Calculated properties

[phonons alone in r2SCAN, at 300 K] ScNiAl2 (Cmcm, No. 63): mean free path of electrons at 300 K in r2SCAN, with any correction for spin-orbit coupling = 10.1 nm, phonon-limited resistivity at 300 K in r2SCAN, with any correction for spin-orbit coupling = 17.08 μΩ cm
[PBEsol, from the optical spectrum] orthorhombic Ti3Sn, wavelength: 633, thickness: 10: plasma energy of the free electrons = 2.37 eV
[r2SCAN+rVV10] calcite-type InBO3: net moment = 0.00 μB/atom
[AMSET without the carriers' screening of phonons (r2SCAN's bands fitted to HSE06's, with spin-orbit coupling)] CuZn2GaTe4 (I-42m, No. 121): share of polar phonons in the pure crystal's scattering of holes at 300 K = 94 %, ratio of the best axis's peak power factor with holes at 300 K by AMSET to the worst axis's at that doping = 1.0, peak power factor with holes at 300 K by AMSET along the best axis = 11.7 μW/(cm K²), conductivity with 10¹⁹ holes per cm³ at 300 K by AMSET = 139 S/cm, mobility with 10¹⁹ holes per cm³ at 300 K by AMSET = 87 cm²/(V s)
[r2SCAN+U] Zn2VO4 (Imma, No. 74): theoretical least direct gap = 1.32 eV
[r2SCAN+rVV10, with independent particles] Cu2HgSnTe2Se2 (C2, No. 5), gap: HSE06: thickness for an optical density of 3 at 193 nm = 55 nm, film's refractive index n at 193 nm = 1.81, film's extinction coefficient k at 193 nm = 1.95
[r2SCAN] CaAgF4 (I4/mcm) (remark: without scattering by spins): lattice thermal conductivity along a at 300 K by the Boltzmann equation in r2SCAN = 3.74 W/(m K), lattice thermal conductivity along b at 300 K by the Boltzmann equation in r2SCAN = 3.74 W/(m K), lattice thermal conductivity along c at 300 K by the Boltzmann equation in r2SCAN = 4.72 W/(m K), mean lattice thermal conductivity with one isotope of each element at 300 K by the Boltzmann equation in r2SCAN = 4.07 W/(m K), lattice thermal conductivity in its best direction at 300 K by the Boltzmann equation in r2SCAN = 4.72 W/(m K)
[G₀W₀@r2SCAN] Ba5InI4 (I4/m): narrowing of the bands at the Fermi level by G0W0 from r2SCAN = -1 %, occupied bandwidth by G0W0 from r2SCAN = 0.92 eV, quasiparticle weight Z at the Fermi level by G0W0 from r2SCAN = 0.63
[r2SCAN] URuSi (Pnma, No. 62): net moment = 0.00 μB/atom
[r2SCAN] TbMn4Si2 (Cmmm, No. 65), (130) face: work function = 3.97 eV
[r2SCAN] Y2Ge5 (Pmmn), (103) surface: surface energy = 0.92 J/m2
[G₀W₀@r2SCAN (with r2SCAN's spin-orbit coupling added)] Ti3Sn7O20 (Cmmm, No. 65): theoretical least direct gap by G0W0 with spin-orbit coupling = 4.16 eV, theoretical excess of the least direct gap over the band gap by G0W0 with spin-orbit coupling = 0.00 eV
[PBEsol] CrRu3 (P6_3/mmc, No. 194): shear modulus = 180 GPa, Young's modulus = 455 GPa
[HSE06] Tl2HgSnS4 (I-42m, No. 121): least vertical distance from the electrons' band to the next, near its edge, in HSE06, up to 5 eV = 1.53 eV
[the Bethe-Salpeter equation (on r2SCAN's bands)] (CH3NH3)2HgCl4 (Cmce): binding energy of the lowest singlet exciton by the Bethe-Salpeter equation = 0.928 eV, height of the lowest singlet exciton above the lowest triplet = 595.8 meV, best-polarised oscillator strength of the first bright exciton = 2.75 per nm³, total oscillator strength of the first bright exciton = 0.92 per nm³, separation of the lowest singlet from the first that isn't dark = 721 meV, height of the first bright exciton above the lowest singlet = 721 meV
[r2SCAN+rVV10] PmSe (Fm-3m): bulk modulus = 84 GPa
[r2SCAN] MgPb3 (P-6m2, No. 187): density = 9.29 g/cm³, energy above competing phases = 59 meV/atom, cohesive energy = 2.55 eV/atom, states at Fermi level = 0.49 per eV per atom
[r2SCAN] SrY2Si3O10 (P-1, No. 2): energy of formation = -3.44 eV/atom
[HSE06] Ba5Nb4O15 (P-3m1): theoretical least direct gap = 4.16 eV, theoretical band gap with spin-orbit coupling = 4.12 eV; vs measured: smallest direct gap 3.9 eV (powder, diffuse reflectance), band gap 3.59 eV (powder, UV-vis diffuse reflectance)
[HSE06, of the electrons alone, at long wavelengths] Li7TaO6 (R3, No. 146): birefringence = 0.037, refractive index = 1.767
[r2SCAN] SrGe6N8 (Imm2): density = 5.17 g/cm³, energy above competing phases = -15 meV/atom, cohesive energy = 4.55 eV/atom
[r2SCAN] Ag2In2GeS6 (Cc, No. 9): volume = 23.6 Å³/atom
[r2SCAN+rVV10] TiNb2C3 (C2/m, No. 12): volume = 10.8 Å³/atom
[AMSET without the carriers' screening of phonons (r2SCAN's bands fitted to HSE06's, with spin-orbit coupling)] Mg2ZnTe3 (Cc, No. 9): mobility of electrons at 600 K by AMSET = 120 cm²/(V s), peak power factor with electrons at 600 K by AMSET = 4.0 μW/(cm K²), Seebeck coefficient with 10¹⁹ electrons per cm³ at 600 K by AMSET = -172 μV/K, peak figure of merit with electrons at 600 K for an assumed lattice = 0.20, mobility of electrons at 600 K by AMSET along the second-best axis = 111 cm²/(V s), rate at which polar phonons scatter electrons in the pure crystal at 600 K = 76.1 per ps